Computed values

When TiCl$_2$F (#71) is calculated with r2SCAN+U+rVV10, the calculated density is 2.82 g cm⁻³ and the energy relative to the most stable decomposition products is -40 meV atom⁻¹.
When AlAuSiO$_4$ (#161) is calculated with DFT-r2SCAN (remark: without LO-TO splitting), the highest-frequency Γ mode without LO–TO splitting is 1120 cm^-1.
When VIn$_3$O$_6$ (#148) is calculated with DFT-r2SCAN, the shear modulus is 67 GPa and the E-modulus is 179 GPa.
We ran r2SCAN+U on FeCuNa$_2$O$_4$ (#10) and found that its E$_{form}$ is -1.43 eV per atom.
We ran B3LYP on Ti$_2$GeO$_6$ (#162) and found that its magnetic moment is 0.00 μB/atom.
We ran DFT-r2SCAN on GaMg$_2$PN$_4$ (#31) and found that its optical dielectric constant calculated with r2SCAN is 4.36.
We ran DFT-r2SCAN on NiZr$_3$C (#63) and found that its compression modulus is 149 GPa.
When Mg$_4$Sb$_2$O$_9$ (#165) is calculated with DFT-HSE06, the κ$_{ph}$ at 300 K along the most thermally conductive direction, from the BTE at the HSE06 level is 10.31 W m⁻¹ K⁻¹.
When Co1 In5 Sm1 (P4/mmm, no. 123) is calculated with DFT-r2SCAN, the ρ(300 K) is 13.1 μΩ·cm.
We ran DD-r2SCANH on Al2TiO5 (Pnma) and found that its calculated energy gap is 5.58 eV.
We ran QSGW with the vertex on CdTe (cadmium(II) telluride) and found that its E$_g$ (QSGW with vertex corrections) is 1.88 eV and its E$_g$^dir (QSGW + vertex) is 1.88 eV. Measurements on it find a band gap of 1.44 eV and a band gap of 1.5 eV (sphalerite, at Γ).
We ran r2SCAN+rVV10 on AlGa$_2$Te$_3$ (#12) and found that its shear modulus is 14 GPa and its E-modulus is 36 GPa.